At the r²SCAN level, Si: the Si(001) surface with 1 Al and 3 H added, structure 28f723 shows a relative energy (starting structure = 0) of -1.85 eV.

According to r2SCAN+rVV10, CeZrSb (space group #139) has a maximum local moment m_max of 1.21 μB, a magnetization of 0.00 T, an absolute spin polarisation at the Fermi level of 0.0 % and an energy gain of the FM state over the most stable alternative spin configuration of -10 meV per magnetic atom.

According to r²SCAN, Th₂Ru₂Al (space group #71) has a calculated energy band gap of 0.00 eV.

At the r2SCAN+rVV10 level, KCuZrSe3 (space group Cmcm) shows a crystal density of 5.03 g/cm3, a ΔE vs. competing phases of -56 meV/atom and a cohesive energy E_c of 4.51 eV/atom.

At the GGA-PBE level, the (101̄0) face of NbRh₃ (space group #194) shows a workfunction of 4.91 eV.

According to r²SCAN, YNi₂Cu₃ (space group #191) has a volume of 13.9 Å^3/atom.

At the r²SCAN level, Ba3AgTaO6 (space group R-3c) shows a ΔE_f of -2.75 eV/atom.

According to VASP (PBE), a 2H-BP drift region with a thickness of 20 µm and a doping level of 4 × 10¹⁵ cm⁻³ (remark: an upper limit) has a base-10 logarithm of the tunnel current density at breakdown of -20 A/cm².

According to r²SCAN, BiScO₃ (bismuth scandate) (space group #148) has a crystal density of 6.20 g/cm3 and a cohesive energy E_c of 5.47 eV/atom.

According to r2SCAN+rVV10, Li₂MgS₂ (space group #164) has a volume of 15.9 Å^3/atom.

According to r2SCAN+rVV10, Ge₃WN₆ (space group #162) (non-spin-polarized) has a calculated energy band gap of 1.90 eV.

According to r2SCAN+rVV10, PtPbBi (space group #216) has a crystal density of 13.21 g/cm3, a ΔE vs. competing phases of 72 meV/atom, a cohesive energy E_c of 4.10 eV/atom and a total DOS at the Fermi energy of 0.61 per eV per atom.

According to r2SCAN, averaged at 300 K, TlAlF₆ (space group #148) has a mean hole effective mass m_h* of 3.88 m0.

According to r²SCAN, Er₄Cu(PO₃)(C₂O₄)₂(HPO₃)₃·8H₂O (space group #1) has a volume of 10.1 Å^3/atom.

At the DD-RSH-CAM level, BaTeO₃ (barium tellurite) (space group #11) shows a calculated DD-RSH-CAM band gap of 4.71 eV. In the lab, it shows an optical gap of 3.8 eV (from a Tauc plot for direct transitions, at an unstated temperature, by diffuse reflectance, on a powder).

At the r²SCAN level, Rh2TiSn (space group Fm-3m) shows a calculated energy band gap of 0.00 eV.

At the r²SCAN level, ZrPtGa (space group #62) shows a crystal density of 11.20 g/cm3, a ΔE vs. competing phases of 42 meV/atom, a cohesive energy E_c of 5.78 eV/atom and a total DOS at the Fermi energy of 0.52 per eV per atom.

According to r²SCAN, Mn₄Ni₅Sb₄ (space group #160) has a volume of 16.1 Å^3/atom.

According to HSE, vacancy-ordered double perovskite Rb2SnBr6 (space group Fm-3m) has a calculated minimum direct band gap of 2.23 eV.

At the r²SCAN level, HfTiGe2S2 (space group P4/nmm) shows a volume of 16.6 Å^3/atom.

At the HSE (33% exact exchange) defect energies in mass action level, GaAs, doped with 10^16.95 cm⁻³ Be, grown at 750 °C with anion share 0.6 (remark: an upper limit) shows a common logarithm of the compensating charge per cubic centimetre of 12.

At the r2SCAN+rVV10 level, TlSrF₅ (space group #15) shows a ΔE_f of -3.06 eV/atom.

At the r2SCAN+rVV10 level, Pb2(BF4)F3 (space group Cm) shows a ΔE_f of -2.81 eV/atom.

According to r2SCAN+rVV10, YScS₃ (space group #62) has a volume of 21.1 Å^3/atom.

At the HSE level, Na₃RhCl₆ (sodium hexachlororhodate(III)) (space group #163) shows a calculated minimum direct band gap of 3.64 eV.

At the r2SCAN+rVV10 level, 2H-silver gallium oxide (space group #194) shows a volume of 11.8 Å^3/atom. Experimentally, AgGaO2 (Pna21) has a volume of 13.59 Å³/atom (293 K, diffraction).

According to r²SCAN, YAl₃C₃ (space group #194) has a crystal density of 3.91 g/cm3, a ΔE vs. competing phases of -80 meV/atom and a cohesive energy E_c of 5.82 eV/atom.

At the GGA-PBE level, CuZnAs (space group #216) shows a volume of 17.2 Å^3/atom.

According to evGW0, defect chalcopyrite mercury thiogallate (space group #82) has a calculated energy band gap of 3.19 eV. Measurements on HgGa2S4 (I-4) find a band gap of 2.84 eV.

At the RPBE level, the Au₃Pd/Re/Os(0001) surface (T = 0 °C) shows a mean d-band energy of -3.82 eV, a minimum site-exchange energy with the second layer of 1.13 eV and an energy of CO adsorption of -0.612 eV.

At the r²SCAN level, the (101̄3) face of TiCuSn (space group #186) shows a surface energy γ of 1.39 J/m².

According to r²SCAN, the (001) face of LaRh₂Ge₂ (space group #139) (different surface termination) has a surface energy γ of 1.20 J/m².